First-principles data

## GaAlAsSb [No. 156], +2% biaxial strain parallel to (0001), zero out-of-plane strain
PBEsol results
lowest q = 0 optical phonon frequency ν_opt (minus sign if imaginary): 49.44 1/cm

## La₂TaAsO₈ [No. 8], under biaxial strain of -1% in the (001) plane
PBEsol results
calculated E_g (direct): 2.920 eV

## Ge₃Hf₃N₈ [No. 174], under biaxial strain of -1% in the (0001) plane
r2SCAN results
electron effective mass m*: 0.33 mₑ

## Cs₂LiInBr₆ (cesium lithium indium bromide) [No. 225]
PBE results
cell volume per atom: 34 Å³/atom

## SrBa₂F₆ (strontium barium fluoride) [No. 164]
PBEsol results
density ρ: 4.842 g cm⁻³
average nearest-neighbour interatomic distance: 2.560 Å
a: 4.257 Å
c-axis lattice parameter: 10.41 Å
average distance from the Ba site to its 8 nearest neighbors: 2.637 Å

## GaAlAs₂ (gallium aluminum arsenide) [No. 156], under biaxial strain of -2.4% in the (0001) plane
PBE+D3(BJ) results
strain energy per atom: 14.34 meV atom⁻¹
mean in-plane stress σ_∥ (positive = tensile): -4.272 GPa

## gamma-cuprous bromide
r2SCAN results
calculated band gap: 0.9 eV
observed: band gap 2.94 eV (cubic, 293 K)

## TiRuO4 [P21/c], at 2.5 GPa
PBE results
density of electronic states g(E) within roughly 0.4 eV on either side of the Fermi level: 0.633 states/eV per atom
spin polarisation near the Fermi level: -15.47 %
maximum local spin moment: 0.323 Bohr magnetons

## cubic indium(III) nitride, under uniaxial strain of +3% in the [110] direction
PET-OMat-S (machine-learned potential) results
cell volume per atom: 16 Å³/atom
observed: unstrained InN (P63mc): volume 15.39 Å³/atom (diffraction)

## LN [No. 12], under biaxial strain of -0.75% in the (010) plane
LDA results
remark: doubtful
electron effective mass m*: 3.53 mₑ

## W₃Mo₅N₈ (tungsten molybdenum nitride) [No. 164]
PBE results
remark: doubtful: the cells may differ in a second way, such as a distortion that only some of them made, so their differences needn't come from the stated change
density of electronic states g(E) within roughly 0.4 eV on either side of the Fermi level: 0.452 states/eV per atom
relative energy E_rel (reference: Cm ordering): 12.21 meV atom⁻¹

## KCuNbN₂ (potassium copper niobium nitride) [No. 115]
PBEsol results
cell volume per atom: 17 Å³/atom

## In₂Ga₂AlP₅ (indium gallium aluminum phosphide) [No. 160], at 0.5 gigapascals
PBE results
electron effective mass m*: 0.09 mₑ

## BaSrZr2O6 [Amm2]
LDA results
remark: doubtful
direction-averaged hole mass m_h (harmonic mean): 1.287 mₑ

## Rb₂AgPO₄ [No. 11]
vdW-DF results
electron effective mass m*: 0.48 mₑ

## zinc-blende SiGe, under uniaxial strain of +2% in the [111] direction
PBEsol results
remark: without LO-TO splitting
highest phonon wavenumber at q = 0 (without LO–TO splitting): 407 1/cm
observed: Si0.5Ge0.5 (diamond-type random alloy, Fd-3m): highest zone-centre phonon 490 cm⁻¹ (film, 300 K, Raman scattering)